DFT results

Within PBEsol, MnS in I-4m2, no. 119 is found to have a highest spin magnetic moment among all atomic sites of 3.754 Bohr magnetons. As measured, MnS (α, Fm-3m) has an ordered moment of 5 μB (for Mn, low temperature, neutron diffraction).
Within PBEsol, mu-Co7Nb6 (under biaxial strain of +2% in the (0001) plane) is found to have a perpendicular strain ε_⊥ along the (0001) normal of -1.436 %.
Within PBEsol, Ba2LiGaO4 in P4/mmm (remark: doubtful) is found to have a reciprocal of the direction-averaged inverse hole effective mass of 1.227 mₑ.
LiMoC2 in R-3m was studied in r2SCAN, where its formation enthalpy equals 0.50 eV per atom.
rhombohedral Sb2Se3 in R-3m, no. 166 was studied in PBE+D3(BJ), where its mass density equals 6.095 g/cc, its mean nearest-neighbor separation equals 2.833 angstrom, its lattice parameter a equals 4.019 angstrom, its c-axis length equals 28.07 angstrom and its mean bond length between the Sb site and its 6 nearest neighbours equals 2.886 angstrom. Experimentally, Sb2Se3 (Pnma) has a density of 5.848 g/cm³. Experimentally, Sb2Se3 (R-3m) has a = 4.02 Å (film, 15 nm, RHEED).
Within PBEsol, ZrSi2O6 in C222, no. 21 (-3% [010] uniaxial strain, lateral dimensions fixed) is found to have a mean nearest-neighbor separation of 1.650 angstrom, a shortest Zr–neighbor distance in the first coordination shell of 1.936 angstrom and a largest Zr–ligand distance in the first coordination shell of 1.936 angstrom.
Pb3HgSTe3 in P3m1 was studied in PBEsol (remark: doubtful), where its density of states within about 0.2 eV of the Fermi energy equals 0.193 states/eV per atom.
Within PBE, ordered ZnSe0.75Te0.25 in Cm, no. 8 is found to have a lowest zone-center optical phonon frequency (negative if imaginary) of 47.96 1/cm.
Al3Ni2Co2 in R-3m, no. 166 (under biaxial strain of +2.4% in the (0001) plane, other dimensions fixed) was studied in PBEsol (remark: doubtful), where its mean nearest-neighbor separation equals 2.447 angstrom and its shortest Co–neighbor distance in the first coordination shell equals 2.424 angstrom.
Hf2ThO6 in P-31m, no. 162 was studied in PBEsol (remark: doubtful: two programs disagree under PBEsol), where its average electron effective mass equals 2.09 mₑ.
Within PBEsol, ordered ScIn0.5Ga0.5O3 in R3, no. 146 (under biaxial strain of -3.6% in the (0001) plane, other dimensions fixed) (remark: doubtful) is found to have an energy relative to the unstrained structure of 48.72 meV/atom.
Within GW (G₀W₀@PBE), cubic GaN (under biaxial strain of +2.4% in the (001) plane, other dimensions fixed) is found to have a calculated minimum direct band gap of 2.440 eV. Experimentally, unstrained GaN (zincblende, F-43m) has a band gap of 3.3 eV (0 K).
Within PBE, Ga2AlN3 in P3m1 (+1.2% biaxial strain in the (10-10) plane) is found to have an atomic volume of 11.6 Å³ per atom.
Co6MoTa in P-6m2, no. 187 was studied in MS2, where its density of states within about 0.2 eV of the Fermi energy equals 0.842 states/eV per atom.
CdNiPd2 in Pmm2, no. 25 (↑↓↑↓ spin stacking of (001) planes) was studied in PBE (remark: doubtful: it includes the strain energy of another functional's geometry), where its total energy relative to the FM-initialised calculation equals -0.14 meV per Ni atom.
A nanosheet of W3NbO8 was studied in r2SCAN, where its density of states within about 0.2 eV of the Fermi energy equals 0.110 states/eV per atom.